| formula | symmetry | method | result | lab value |
|---|---|---|---|---|
| Gd1 Pb3 | Pm-3m, #221 | r2SCAN | ΔHf -0.4 eV per atom | formation enthalpy = -0.466 eV per atom (give or take 0.021, a preliminary result, at room temperature, by direct calorimetry) |
| zinc rhodium oxide spinel | - | r2SCAN | phononic thermal conductivity κph parallel to the crystallographic a axis at room temperature from the BTE at the r2SCAN level 52.38 W/(m K); r2SCAN lattice thermal conductivity κL in the b direction at room temperature from the phonon Boltzmann equation 52.38 W/(m K); lattice thermal conductivity κL in the c direction at room temperature from the phonon BTE with the r2SCAN functional 52.38 W/(m K); cutoff MFP giving half of the total lattice thermal conductivity at room temperature by the BTE with the r2SCAN meta-GGA 177.1 nm; direction-averaged phonon thermal conductivity of the isotopically pure crystal at room temperature from the Boltzmann transport equation with r2SCAN 54.62 W/(m K); 4-phonon to total scattering rate ratio τ_4ph⁻¹/τ_tot⁻¹ for heat-carrying modes at room temperature (r2SCAN) 6.62 % | - |